Calculated properties

Task: estimate the r2SCAN result for Ta4C in I41/amd (on the lattice of V4C).
Answer: mean NN distance 2.018 angstrom and average first-shell bond length around the Ta site 2.018 angstrom

Q: What does LDA give for KNbO₂ in R3m, #160?
A: The cell volume per atom is 12.0 Å³/atom.

Q: What does r2SCAN give for Ti₂TaV₃C₄ in C2, #5?
A: The density of states within about 0.4 eV of the Fermi energy is 0.426 states/eV per atom, the frequency of the highest optical mode at Γ in the computed cell is 765.5 cm⁻¹ and the enthalpy of mixing ΔH_mix from the Immm end members TiTa₂C₂ and TiV₂C₂ is 17.92 meV atom⁻¹.

Task: estimate the PET-OMAD-S (machine-learned potential) result for zinc-blende CoN (uniaxially strained by -4.5% along [110]).
Answer: lowest zone-center optical phonon frequency (negative if imaginary) 612.4 cm⁻¹

Q: What does r2SCAN give for Sr₂Sc₃InO₈ in Cm, #8?
A: The direction-averaged optical dielectric constant is 4.187 and the isotropically averaged refractive index n(λ → ∞) is 2.046.

Task: estimate the PBEsol result for BeCu₂SnSe₂S₂ in C2, #5.
Answer: transverse sound velocity v_t of the polycrystalline aggregate 2.538 km/s and elastic Debye temperature θ_D 314.2 K

Task: estimate the r2SCAN+SOC result for Li2HgSiSe4 in I-42m (remark: doubtful).
Answer: reciprocal of the direction-averaged inverse hole effective mass 1.227 m_e

Task: estimate the LDA result for Ga₅N₃O₃ in Pmm2, #25.
Answer: formation energy -1.37 eV per atom

Q: What does LDA give for Cs₂AuCl in Fm3̄m, #225?
A: The cell volume per atom is 32.7 Å³/atom.

Q: What does PBEsol give for beta-HgS in F4̄3m, #216 (uniaxially strained by +0.5% along [001]) (remark: without LO-TO splitting)?
A: The highest Γ-point phonon frequency is 177 cm⁻¹.
Experiment gives HgS (F-43m) a highest zone-centre phonon of 177 cm⁻¹ (film, optical spectra).

Q: What does HSE06 give for La₂Pd₂PBiO₂ in P4mm, #99 (under 10 GPa pressure)?
A: The cell volume per atom is 17.7 Å³/atom.

Q: What does HSE06+BSE give for SrHfO₃ in R3̄, #148 (ε_biax = -1% in the (0001) plane)?
A: The refractive index n at 589 nm with electron-hole interaction is 2.003.

Task: estimate the PBEsol result for RhNiCu₆ in P4/mmm, #123.
Answer: formation energy 0.04 eV per atom

Task: estimate the PET-OMat-S (machine-learned potential) result for tetragonal perovskite SrRuO₃ in I4/mcm, #140.
Answer: cell volume per atom 12.4 Å³/atom
In the lab, SrRuO3 (Pnma) shows a volume of 12.08 Å³/atom (diffraction).

Q: What does optB88-vdW give for BaMgPtGe2 in I-4m2?
A: The cell volume per atom is 22.7 Å³/atom.

Task: estimate the HSE06 result for Mg₂PtPd in Cmmm, #65.
Answer: calculated band-gap energy 0.00 eV

Task: estimate the BEEF-vdW result for Ga₂NP in R3m, #160.
Answer: lowest zone-center optical phonon frequency (negative if imaginary) 54.22 cm⁻¹

Task: estimate the PBEsol on HSE06 bands with spin–orbit coupling result for ZrOsIrAl in F4̄3m, #216.
Answer: mean mobility of electrons over crystal directions at 300 K 150.6 cm²/Vs and hole mobility at 300 K averaged over x, y and z 1562 cm²/Vs

Task: estimate the r2SCAN result for Hg₂MgSeTe₂ in Cm, #8.
Answer: avg. NN distance at the Mg site (4 neighbors) 2.737 angstrom

Task: estimate the r2SCAN result for triclinic CaGe₂O₅.
Answer: lowest zone-center optical phonon frequency (negative if imaginary) 103.2 cm⁻¹

Q: What does r2SCAN give for chalcopyrite CuTlTe₂?
A: The formation energy is -0.18 eV per atom.
In experiments on CuTlTe2 (phase not stated), the formation enthalpy is -72.6 kJ/mol (298 K, EMF).

Q: What does r2SCAN give for Rb4SeTe in R-3m (-3.6% biaxial strain in the (11-20) plane, other dimensions held)?
A: The mean NN distance is 3.419 angstrom, the minimum distance from Se to its nearest neighbors is 3.364 angstrom and the first-shell Se bond distance (max.) is 3.499 angstrom.

Task: estimate the HSE06+BSE result for CH4 in C2/c (at 6 GPa).
Answer: lowest direct exciton binding energy 1.150 eV, energy of the first bright exciton 8.740 eV and refractive index n at 589 nm with electron-hole interaction 1.694

Task: estimate the HSE06 result for KAgF2 in P63/mmc (-1.5% biaxial strain in the (11-20) plane).
Answer: calculated minimum vertical band gap 4.039 eV

Task: estimate the PBEsol result for Zr₅C in R3̄m, #166.
Answer: incompressibility 108 GPa

Task: estimate the PET-MAD-S 1.6 (machine-learned potential) result for Ir₃Ge in I4/mcm, #140.
Answer: C44 88.97 GPa, frequency of the highest optical mode at Γ in the computed cell 283.8 cm⁻¹, Poisson's ratio from the Hill-averaged bulk and shear moduli 0.312, polycrystalline longitudinal elastic wave velocity v_l 4.568 km/s, transverse sound velocity v_t of the polycrystalline aggregate 2.390 km/s and elastic Debye temperature θ_D 328.5 K

Task: estimate the r2SCAN result for MgZn₃S₃Se in R3m, #160.
Answer: cell volume per atom 21.1 Å³/atom

Q: What does MACE-MPA-0 (machine-learned potential) give for Ta2NbWAg2 in Cmmm?
A: The cell volume per atom is 18.0 Å³/atom.

Q: What does PBEsol give for ordered Hg₀.₂₅Zn₀.₇₅S in P4̄3m, #215?
A: The formation energy is -0.65 eV per atom.

Q: What does HSE06 give for LaCO₃F in P6̄2m, #189 (+3.6% [0001]/[112̄0] shear strain)?
A: The calculated band-gap energy is 6.84 eV.

Task: estimate the MACE-MPA-0 (machine-learned potential) result for ScInBiO₂ in I4mm, #107 (remark: without LO-TO splitting).
Answer: highest Γ-point phonon frequency 534 cm⁻¹

Task: estimate the PBEsol result for Tl₃InP₂Bi₂ in C2, #5.
Answer: formation energy 0.17 eV per atom